Calculations on Ti3Al (space group P63/mmc) with the RPA on formation and cohesion (on PBEsol's orbitals) (remark: from hcp Ti) yield an E_f (RPA) of -0.28 eV per atom. When it is measured, the formation enthalpy is -100 kJ/mol.
Calculations on NaCaBN2 (space group Cmcm) with the RPA on formation and cohesion (on PBEsol's orbitals) yield an E_f (RPA) of -1.00 eV per atom and an atomisation energy per atom within the random phase approximation (RPA) of 4.53 eV per atom.
With the RPA on formation and cohesion (on r²SCAN's orbitals), we obtain for monoclinic LiBO2 an E_f (RPA) of -2.59 eV per atom and an atomisation energy per atom within the random phase approximation (RPA) of 5.57 eV per atom. When LiBO2 (P21/c) is measured, the formation enthalpy is -2.6745 eV/atom (298.15 K).
Calculations on CaF2 (space group Fm-3m) with the RPA on formation and cohesion (on r²SCAN's orbitals) yield an E_f (RPA) of -4.19 eV per atom and an atomisation energy per atom within the random phase approximation (RPA) of 5.20 eV per atom. When it is measured, the formation enthalpy is -1219.6 kJ/mol and the cohesive energy is 370 kcal/mol (total bonding energy per mole of formula units).
With the RPA on formation and cohesion (on PBEsol's orbitals), we obtain for Cs2CrTiN4 (space group F-43m) (remark: from hcp Ti) an E_f (RPA) of -0.64 eV per atom.
Calculations on NaSnP (space group P63mc) with the RPA on formation and cohesion (on PBEsol's orbitals) (remark: from white Sn) yield an E_f (RPA) of -0.41 eV per atom.
Calculations on gamma-Cu3Sn (space group Fm-3m) with the RPA on formation and cohesion (on PBEsol's orbitals) (remark: from white Sn) yield an E_f (RPA) of -0.03 eV per atom. In the lab, Cu3Sn (ε) shows a formation enthalpy of -31 kJ/mol (298 K).
Calculations on ZrAl (space group P4/mmm) with the RPA on formation and cohesion (on PBEsol's orbitals) (remark: from hcp Zr) yield an E_f (RPA) of -0.47 eV per atom. In experiments on ZrAl (Cmcm), the formation enthalpy is -106 kJ/mol, or -0.5493 eV/atom (Knudsen effusion).
With the RPA on formation and cohesion (on PBEsol's orbitals), we obtain for Li5Ca3MnN6 (space group P2_1/m) (remark: from α-Mn) an E_f (RPA) of -0.65 eV per atom.
Calculations on Ti2Si (space group I4/mcm) with the RPA on formation and cohesion (on PBEsol's orbitals) (remark: from hcp Ti) yield an E_f (RPA) of -0.66 eV per atom.
With the RPA on formation and cohesion (on PBEsol's orbitals), we obtain for CaGeO3 perovskite (space group Pnma) an E_f (RPA) of -2.45 eV per atom and an atomisation energy per atom within the random phase approximation (RPA) of 4.93 eV per atom. In the lab, CaGeO3 (P-1) shows a formation enthalpy of -1280 kJ/mol (298 K, thermochemical tables).
Calculations on LaPtGe3 (space group I4mm) with the RPA on formation and cohesion (on PBEsol's orbitals) yield an E_f (RPA) of -0.71 eV per atom.
Calculations on SrSn (space group Cmcm) with the RPA on formation and cohesion (on PBEsol's orbitals) (remark: from white Sn) yield an E_f (RPA) of -0.76 eV per atom.
Calculations on CaLa2ZrO6 (space group R3) with the RPA on formation and cohesion (on PBEsol's orbitals) (remark: from hcp Zr) yield an E_f (RPA) of -3.53 eV per atom.
With the RPA on formation and cohesion (on PBEsol's orbitals), we obtain for Li2NiCu3Ge2 (space group P4/nmm) an E_f (RPA) of -0.23 eV per atom.
With the RPA on formation and cohesion (on PBEsol's orbitals), we obtain for CuAlS2 (space group Cmmm) an E_f (RPA) of -0.94 eV per atom and an atomisation energy per atom within the random phase approximation (RPA) of 3.89 eV per atom.
Calculations on SrPdIn4 (space group Cmcm) with the RPA on formation and cohesion (on PBEsol's orbitals) (remark: from fcc In) yield an E_f (RPA) of -0.50 eV per atom.
With the RPA on formation and cohesion (on PBEsol's orbitals), we obtain for Ru2GeSi (space group P2_1) an E_f (RPA) of -0.45 eV per atom and an atomisation energy per atom within the random phase approximation (RPA) of 5.69 eV per atom.
With the RPA on formation and cohesion (on PBE's orbitals), we obtain for ZrPdH3 (space group Cmcm) an E_f (RPA) of -0.39 eV per atom and an atomisation energy per atom within the random phase approximation (RPA) of 3.68 eV per atom.
Calculations on MgIrZn2 (space group I4/mmm) with the RPA on formation and cohesion (on PBEsol's orbitals) yield an E_f (RPA) of -0.30 eV per atom.
Calculations on CaAl2Ge2 (space group P-3m1) with the RPA on formation and cohesion (on PBEsol's orbitals) yield an E_f (RPA) of -0.45 eV per atom and an atomisation energy per atom within the random phase approximation (RPA) of 3.50 eV per atom.
With the RPA on formation and cohesion (on PBEsol's orbitals), we obtain for MoB (space group I41/amd) an E_f (RPA) of -0.52 eV per atom and an atomisation energy per atom within the random phase approximation (RPA) of 6.47 eV per atom. Experiment gives it a formation enthalpy of -103.9 kJ/mol (powder, 298 K).
With the RPA on formation and cohesion (on PBEsol's orbitals), we obtain for LaPt4Cd (space group F-43m) an E_f (RPA) of -0.85 eV per atom.
Calculations on NiAs-type PdSb with the RPA on formation and cohesion (on PBEsol's orbitals) yield an E_f (RPA) of -0.47 eV per atom and an atomisation energy per atom within the random phase approximation (RPA) of 3.58 eV per atom.
Calculations on delta-NiIn with the RPA on formation and cohesion (on PBEsol's orbitals) (remark: from fcc In) yield an E_f (RPA) of -0.14 eV per atom. Measurements on NiIn (P6/mmm) find a formation enthalpy of -47.3 kJ/mol, or -0.245 eV per atom (at 298 K).
With the RPA on formation and cohesion (on PBEsol's orbitals), we obtain for Rh4Be5 (space group P-31m) an E_f (RPA) of -0.60 eV per atom and an atomisation energy per atom within the random phase approximation (RPA) of 4.78 eV per atom.
With the RPA on formation and cohesion (on PBEsol's orbitals), we obtain for hexagonal La2O3 (space group P-3m1) an E_f (RPA) of -3.56 eV per atom. Measurements on it find a formation enthalpy of -1796 kJ/mol.
Calculations on NaLi2Sb (space group Fm-3m) with the RPA on formation and cohesion (on PBEsol's orbitals) yield an E_f (RPA) of -0.69 eV per atom and an atomisation energy per atom within the random phase approximation (RPA) of 2.35 eV per atom.
Calculations on L12 Ni3Sn (space group Pm-3m) with the RPA on formation and cohesion (on PBEsol's orbitals) (remark: from white Sn) yield an E_f (RPA) of -0.22 eV per atom. As measured, Ni3Sn (P63/mmc) has a formation enthalpy of -97.3 kJ/mol (298 K).
Calculations on BaHg3Tl (space group I-4m2) with the RPA on formation and cohesion (on PBEsol's orbitals) yield an E_f (RPA) of -0.37 eV per atom and an atomisation energy per atom within the random phase approximation (RPA) of 1.35 eV per atom.
Calculations on Pt2ZrSi (space group Cmcm) with the RPA on formation and cohesion (on PBEsol's orbitals) (remark: from hcp Zr) yield an E_f (RPA) of -1.09 eV per atom.
With the RPA on formation and cohesion (on PBEsol's orbitals), we obtain for CaZn2In (space group Pmma) (remark: from fcc In) an E_f (RPA) of -0.29 eV per atom.